DFT results

According to r²SCAN+rVV10, GeSe₂Sr (space group Pmc2₁) has a lattice thermal conductivity in its best direction at 300 K by the Boltzmann equation in r2SCAN of 3.02 W/(m K).
At the DFT (r2SCAN) level, C₂Hf₃N (space group Immm) shows a bulk modulus of 259 GPa.
At the r²SCAN+rVV10 level, AsBiGeZn (space group I2₁2₁2₁) shows a magnetic moment of 0.0 μB per atom.
According to DFT (r2SCAN), Lu2PdSi3 (space group Pmm2) has a bulk modulus of 108 GPa.
According to first-order quasi-harmonic phonons in HSE06 (with r²SCAN's k-mesh correction), CaLaMgO₆Ta (space group Pc) has a volume at 300 K with vibrations by HSE06 of 12.47 Å³ per atom and a share of the positive part of the expansion at 300 K that modes with a negative Grüneisen parameter cancel, by HSE06 of 0.00 %.
According to hybrid DFT (HSE06), CuNaS₃Zr (space group Cmcm) has a calculated band gap of 1.4 eV. In experiments on it, the band gap is 1.4 eV (powder, diffuse reflectance).
According to Boltzmann equation in PET-MAD, on a structure that the potential relaxed and DFT didn't, CuIn₃Sb₂Te₂ (space group P-4m2) (temperature: 300) has a share of the lattice thermal conductivity that is tunnelling between modes at 300 K by the Boltzmann equation in a learned potential of 0.96 %, a share of the heat-carrying phonons' scattering that is by four-phonon collisions at 300 K by the Boltzmann equation in a learned potential of 17.0 %, a free path beyond which half of the heat is carried at 300 K by the Boltzmann equation in a learned potential of 128.2 nm, a lattice thermal conductivity along a at 300 K by the Boltzmann equation in a learned potential of 8.77 W/(m K), a lattice thermal conductivity along b at 300 K by the Boltzmann equation in a learned potential of 8.77 W/(m K) and a lattice thermal conductivity along c at 300 K by the Boltzmann equation in a learned potential of 7.29 W/(m K).
At the Boltzmann equation in r²SCAN level, As₃CsO₈ (space group P-3) shows a share of the lattice thermal conductivity that is tunnelling between modes at 300 K by the Boltzmann equation in r2SCAN of 8.08 %, a ratio of the best direction's lattice thermal conductivity to the worst's at 300 K by the Boltzmann equation in r2SCAN of 3.01, a lattice thermal conductivity in its worst direction at 300 K by the Boltzmann equation in r2SCAN of 1.05 W/(m K), a mean width of the phonons, as a share of their frequency, at 300 K by the Boltzmann equation in r2SCAN of 2.21 %, a mean lattice thermal conductivity at 300 K by the Boltzmann equation in r2SCAN of 2.45 W/(m K) and a mean lattice thermal conductivity in r2SCAN at 300 K in grains of 20 nm of 1.56 W/(m K).
At the G₀W₀@r²SCAN level, Ba₂HfS₄ (space group I4/mmm) (start: r²SCAN) shows a least direct gap by G0W0 from r2SCAN of 2.33 eV and an excess of the least direct gap over the band gap by G0W0 from r2SCAN of 0.22 eV.
According to DFT (r2SCAN), MgN₅Zr₄ (space group I4/m) has a phonon-limited resistivity at 300 K along the best direction in r2SCAN, with any correction for spin-orbit coupling of 12.60 μΩ cm.
According to Boltzmann equation in r²SCAN+U, copper molybdate-III has a share of the lattice thermal conductivity that is tunnelling between modes at 300 K by the Boltzmann equation in r2SCAN+U of 6.86 % and a mean width of the phonons, as a share of their frequency, in r2SCAN+U at 300 K of 2.1 %.
According to r²SCAN+rVV10, InOBr (indium oxybromide) (space group Pmmn) has a lattice thermal conductivity along a at 300 K by the Boltzmann equation in r2SCAN of 6.94 W/(m K), a lattice thermal conductivity along b at 300 K by the Boltzmann equation in r2SCAN of 6.72 W/(m K), a lattice thermal conductivity along c at 300 K by the Boltzmann equation in r2SCAN of 0.66 W/(m K), a free path beyond which half of the heat is carried at 300 K by the Boltzmann equation in r2SCAN of 12.6 nm, a mean lattice thermal conductivity with one isotope of each element at 300 K by the Boltzmann equation in r2SCAN of 4.80 W/(m K) and a share of the heat-carrying phonons' scattering that is by four-phonon collisions at 300 K by the Boltzmann equation in r2SCAN of 23.4 %.
At the G₀W₀@r²SCAN level, BaNb4O6 (space group P4/mmm) shows a narrowing of the bands at the Fermi level by G0W0 from r2SCAN of -1 %, an occupied bandwidth by G0W0 from r2SCAN of 8.91 eV and a quasiparticle weight Z at the Fermi level by G0W0 from r2SCAN of 0.657.
At the r²SCAN, for the best-conducting or the mean polarisation level, Se₄Y₃ (space group R3m) (remark: above a zero of ε1 at 1.09 eV that is too damped to count) shows an energy of the lowest plasmon for the best-conducting or the mean polarisation of 11.24 eV.
At the r²SCAN+U level, O₉SrV₄ (space group P4/n) shows a bulk modulus of 55 GPa.
According to r²SCAN with the gap of HSE06, with independent particles, K4Ta3NbO12 (space group R-3m) has a highest principal long-wave refractive index of 2.15 and an energy of the single oscillator that stands for its dispersion of 7.3 eV.
At the DFT (r2SCAN) level, aluminate sodalite Al₆Ca₄O₁₂Te shows a density of 2.78 g/cm³, an energy above competing phases of -5 meV/atom and a cohesive energy of 6.09 eV/atom.
At the DFT (r2SCAN) level, Sc2AsTe (space group R-3m) shows a volume of 23 Å³ per atom.
At the anisotropic Eliashberg theory in r²SCAN level, LaZn₂ (space group Imma) shows a superconducting temperature by anisotropic Eliashberg theory in r2SCAN, with any correction for spin-orbit coupling of 6.2 K.
At the HSEsol level, BeTe₂Zn (space group I-42d) shows a volume of 25 Å³ per atom.
According to HSE06, with r²SCAN's spin-orbit correction, ScInN2 (space group Pna21) has a calculated band gap in the photodiode of 3.09 eV.
At the DFT (r2SCAN) level, InGa2N3 (space group Cmc21) shows a lattice thermal conductivity in its best direction at 300 K by the Boltzmann equation in r2SCAN of 68.89 W/(m K).
At the DFT (r2SCAN) level, the (001) surface of Zr6ON2 (space group Pnnm) shows a surface energy of 1.9 J/m².
At the DFT (r2SCAN) level, simple cubic barium bismuthate shows a contrast of the reflectance between polarisations at 633 nm of 0 points, a mean ε2 of the transitions between bands from 800 to 2500 nm of 0.0, a mean absorption of a small sphere in water from 700 to 1350 nm of 40.8 μm² per μm³ and a mean absorption of a small sphere in water from 400 to 700 nm of 4.3 μm² per μm³.
According to DFT (r2SCAN), OZnZr₃ (space group Cmcm) has a formation energy of -1.3 eV per atom.
According to r²SCAN+rVV10, Ge₄Se₆Si (space group Cc) has a formation energy of -0.2 eV per atom.
According to r²SCAN+rVV10, CuLa₃N₃ (space group P4/mmm) has a bulk modulus of 125 GPa.
At the isotropic Eliashberg theory in PBEsol level, C₂OTh₃ (space group Immm) shows a superconducting temperature by isotropic Eliashberg theory of 2.1 K.
At the Boltzmann equation in r²SCAN level, Rb2Li2SiO4 (space group P-1) shows a share of the lattice thermal conductivity that is tunnelling between modes at 300 K by the Boltzmann equation in r2SCAN of 23.01 %, a ratio of the best direction's lattice thermal conductivity to the worst's at 300 K by the Boltzmann equation in r2SCAN of 1.50, a lattice thermal conductivity in r2SCAN at 300 K in the worst direction of 1.02 W/(m K), a mean width of the phonons, as a share of their frequency, at 300 K by the Boltzmann equation in r2SCAN of 3.93 % and a mean lattice thermal conductivity at 300 K by the Boltzmann equation in r2SCAN of 1.32 W/(m K).
At the DFT (r2SCAN) level, MnGaAl2 (space group I4/mmm) shows a bulk modulus of 86 GPa.
At the hybrid DFT (HSE06) level, LiNbNiO₄ (space group P4₁22) shows a largest atomic moment of 1.69 μB, a magnetisation of 0.00 T and a lead of parallel spins over the best other order of -2 meV per magnetic atom.
At the r²SCAN+rVV10 level, Na₃SbO₄ (sodium orthoantimonate) (space group P2/c) shows a bulk modulus of 82 GPa.